Within r2SCAN meta-GGA, U<sub>2</sub>PtC<sub>2</sub> (space group I4/mmm, no. 139) is found to have a max. atomic moment of 1.32 Bohr magnetons, a J<sub>s</sub> of 0.48 T, an abs(P(E<sub>F</sub>)) of 35 % and an energy advantage of parallel spin alignment over the best alternative arrangement of 33 meV per magnetic atom.

CaEuTbNbO<sub>6</sub> (space group P-1, no. 2) was studied in r2SCAN meta-GGA (remark: 4f moments left out), where its max. atomic moment equals 6.59 Bohr magnetons, its J<sub>s</sub> equals 0.00 T and its energy advantage of parallel spin alignment over the best alternative arrangement equals -3 meV per magnetic atom.

Within r2SCAN meta-GGA, FeCo<sub>4</sub>Al<sub>3</sub> (space group Im-3m, no. 229) is found to have a max. atomic moment of 2.84 Bohr magnetons, a J<sub>s</sub> of 0.65 T, an abs(P(E<sub>F</sub>)) of 99 % and an energy advantage of parallel spin alignment over the best alternative arrangement of 52 meV per magnetic atom.

Zn<sub>3</sub>Al<sub>24</sub>O<sub>40</sub> (space group Cm, no. 8) was studied in r2SCAN meta-GGA (remark: the magnetic order is undecided), where its max. atomic moment equals 0.61 Bohr magnetons, its J<sub>s</sub> equals 0.04 T, its abs(P(E<sub>F</sub>)) equals 66 % and its energy advantage of parallel spin alignment over the best alternative arrangement equals 0.0 meV per magnetic atom.

Within r2SCAN meta-GGA, PaV<sub>3</sub>O<sub>6</sub> (space group R3, no. 146) is found to have a max. atomic moment of 1.90 Bohr magnetons, a J<sub>s</sub> of 0.20 T and an energy advantage of parallel spin alignment over the best alternative arrangement of -75 meV per magnetic atom.

full-Heusler Pd<sub>2</sub>MnGe was studied in r2SCAN meta-GGA, where its max. atomic moment equals 4.11 Bohr magnetons, its J<sub>s</sub> equals 0.85 T, its abs(P(E<sub>F</sub>)) equals 6 % and its energy advantage of parallel spin alignment over the best alternative arrangement equals 29 meV per magnetic atom. Experiment gives Pd2MnGe (Fm-3m) a saturation moment per atom of 0.8 μB (L21, spontaneous magnetisation at 4.2 or 5 K).

MgV2O5 (space group Cmcm) was studied in PBE0, where its max. atomic moment equals 0.69 Bohr magnetons, its J<sub>s</sub> equals 0.00 T and its energy advantage of parallel spin alignment over the best alternative arrangement equals -7 meV per magnetic atom.

Rb2NaVOF5 (space group I4mm) was studied in r2SCAN+U (remark: the magnetic order is undecided), where its max. atomic moment equals 0.75 Bohr magnetons, its J<sub>s</sub> equals 0.08 T and its energy advantage of parallel spin alignment over the best alternative arrangement equals 0.0 meV per magnetic atom.

BiNiSe (space group P2<sub>1</sub>3, no. 198) was studied in r2SCAN meta-GGA (remark: the magnetic order is undecided), where its max. atomic moment equals 0.14 Bohr magnetons, its J<sub>s</sub> equals 0.03 T, its abs(P(E<sub>F</sub>)) equals 32 % and its energy advantage of parallel spin alignment over the best alternative arrangement equals 0.0 meV per magnetic atom.

Y<sub>5</sub>GeSi<sub>2</sub> (space group I4/mcm, no. 140) was studied in r2SCAN meta-GGA, where its max. atomic moment equals 0.15 Bohr magnetons, its J<sub>s</sub> equals 0.05 T and its abs(P(E<sub>F</sub>)) equals 64 %.

Within r2SCAN meta-GGA, C36 ZrFe<sub>2</sub> (space group P6<sub>3</sub>/mmc, no. 194) is found to have a max. atomic moment of 2.60 Bohr magnetons, a J<sub>s</sub> of 0.94 T, an abs(P(E<sub>F</sub>)) of 10 % and an energy advantage of parallel spin alignment over the best alternative arrangement of 67 meV per magnetic atom. Experimentally, ZrFe2 (Fd-3m) has an ordered moment of 2.11 μB (single crystal, for Fe, 4.2 K, polarized and unpolarized neutron diffraction) and a net moment of 1.05 μB/atom (at 4.2 K).

Ba<sub>2</sub>Cr<sub>2</sub>Ti<sub>4</sub>O<sub>13</sub> (space group C2/m, no. 12) was studied in r2SCAN+U, where its max. atomic moment equals 2.35 Bohr magnetons, its J<sub>s</sub> equals 0.00 T and its energy advantage of parallel spin alignment over the best alternative arrangement equals -6 meV per magnetic atom.